Simulation summary

1. zinc-blende GaSb [F-43m], at 2 GPa: r²SCAN+D4 mean atomic volume 27.6 Å^3/atom
2. NaCl-type CaTe: DFT (PBEsol) mean atomic volume 31.1 Å^3/atom; vs expt.: volume 31.93 Å³/atom (diffraction)
3. Ca3GaO [Pm-3m], -1.6% biaxial strain in the (001) plane: DFT (PBEsol) (remark: doubtful: the k-mesh, or the interpolation on it, may be too coarse) mean atomic volume 20.9 Å^3/atom
4. AuIn [P6<sub>3</sub>/mmc]: DFT-LDA mean atomic volume 21.1 Å^3/atom
5. Pt<sub>6</sub>AuSb [Fm-3m]: SCAN+rVV10 mean atomic volume 15.6 Å^3/atom
6. Cu<sub>2</sub>CdGeS<sub>2</sub>Se<sub>2</sub> [Fmm2], -3.6% biaxial strain in the (001) plane: PET-OMAD-S (machine-learned potential) mean atomic volume 20.4 Å^3/atom
7. ZnY<sub>3</sub>N [Pmmm]: DFT (PBEsol) mean atomic volume 20.9 Å^3/atom
8. HfPdAgSn [F-43m]: PET-OMat-S (machine-learned potential) mean atomic volume 18.8 Å^3/atom
9. Ge<sub>3</sub>Si [Pmma], -3% biaxial strain in the (010) plane: r2SCAN meta-GGA mean atomic volume 21.0 Å^3/atom
10. ZrO<sub>2</sub> [P4<sub>2</sub>/nmc]: TM mean atomic volume 11.3 Å^3/atom; vs expt.: volume 11.13 Å³/atom (diffraction)
11. Nb<sub>6</sub>Mo<sub>3</sub>W [Amm2]: HSE06 hybrid DFT mean atomic volume 16.8 Å^3/atom
12. ZrPtGe [F-43m], at 1.5 GPa: DFT-LDA mean atomic volume 18.8 Å^3/atom; vs expt.: ZrPtGe (Pnma) at ambient pressure: volume 16.91 Å³/atom (295 K, diffraction)
13. Pb3SnSe4 [R-3m], -2% biaxial strain in the (0001) plane: DFT-LDA mean atomic volume 26.2 Å^3/atom
14. HfAgSi [P-6m2]: r2SCAN meta-GGA mean atomic volume 17.0 Å^3/atom
15. RbNaSb2S4 [C2]: r2SCAN meta-GGA mean atomic volume 29.3 Å^3/atom
16. AgCd2AlTe4 [I-42m]: PET-OMAD-S (machine-learned potential) mean atomic volume 32.1 Å^3/atom
17. W<sub>2</sub>Nb<sub>2</sub>SSe<sub>7</sub> [P3m1]: GFN1-xTB (tight binding) (remark: doubtful: it relaxed to a cell whose proportions differ from the given one's by over 8%) mean atomic volume 18.1 Å^3/atom
18. Al<sub>7</sub>As<sub>2</sub>Sb<sub>5</sub> [R3m], +2% uniaxial strain along [11-20]: HSE06 hybrid DFT mean atomic volume 27.8 Å^3/atom
19. TiMo<sub>2</sub>Ga<sub>9</sub> [Fmmm]: r2SCAN meta-GGA mean atomic volume 15.0 Å^3/atom
20. β-cristobalite SiO<sub>2</sub> [I-42d], -0.8% biaxial strain in the (001) plane: MS2 mean atomic volume 15.1 Å^3/atom; vs expt.: unstrained SiO2 (P3221): volume 13.03 Å³/atom (diffraction)
21. Ni<sub>6</sub>SiGa [P4/mmm]: DFT (PBEsol) mean atomic volume 10.7 Å^3/atom
22. Mg<sub>2</sub>ZnCdTe<sub>4</sub> [Pm]: OFR2 mean atomic volume 31.9 Å^3/atom
23. tetragonal LaVO4 [I41/amd], at 1.5 GPa: TPSS mean atomic volume 15.3 Å^3/atom; vs expt.: LaVO4 (P21/c) at ambient pressure: volume 13.90 Å³/atom (293 K, diffraction)
24. Tl<sub>2</sub>Pb<sub>2</sub>S<sub>3</sub> [C2/m], -1% biaxial strain in the (001) plane: r²SCAN+rVV10 mean atomic volume 27.5 Å^3/atom
25. Li<sub>2</sub>In<sub>2</sub>STe<sub>3</sub> [C2]: r²SCAN+D3(BJ)-ATM mean atomic volume 29.8 Å^3/atom
26. TaNiSi [F-43m], at 15 GPa: r2SCAN meta-GGA mean atomic volume 13.9 Å^3/atom
27. double perovskite Cs<sub>2</sub>NaScBr<sub>6</sub>: r²SCAN+D3(BJ)-ATM mean atomic volume 33.5 Å^3/atom
28. Na5LiCl3Br3 [P1]: PET-OMAD-S (machine-learned potential) mean atomic volume 30.2 Å^3/atom
29. NbMo<sub>2</sub>Si<sub>6</sub> [C222], +1% biaxial strain in the (001) plane: HSE06 hybrid DFT mean atomic volume 13.8 Å^3/atom
30. Te<sub>4</sub>Sb<sub>3</sub>AsCl<sub>4</sub> [Cm]: SCAN+rVV10 mean atomic volume 30.9 Å^3/atom
31. Ni<sub>2</sub>Al [Cmc2<sub>1</sub>]: MACE-MPA-0 (machine-learned potential) mean atomic volume 12.0 Å^3/atom
32. BaAg<sub>2</sub>Si<sub>2</sub> [I4/mmm]: HSE12s+SOC mean atomic volume 22.0 Å^3/atom